Experimentally, unstrained ZnS (F-43m) has a highest zone-centre phonon of 277 cm⁻¹ (Raman scattering at room temperature). We ran SevenNet-0 (machine-learned potential) on zinc-blende ZnS in F-43m (+2.4% biaxial strain in the (001) plane, other dimensions held) (remark: without LO-TO splitting) and found that its maximum zone-center phonon frequency (no LO-TO splitting) is 219 1/cm. When Ti3BPb in Pm-3m, cubic is calculated with PBEsol (remark: without LO-TO splitting), the maximum zone-center phonon frequency (no LO-TO splitting) is 667 1/cm. We ran r2SCAN on L12 PdCu3 (+0.8% biaxial strain in the (001) plane) (remark: without LO-TO splitting) and found that its maximum zone-center phonon frequency (no LO-TO splitting) is 242 1/cm. When Ta2VN3 in P-6m2 is calculated with PBEsol (remark: without LO-TO splitting), the maximum zone-center phonon frequency (no LO-TO splitting) is 644 1/cm.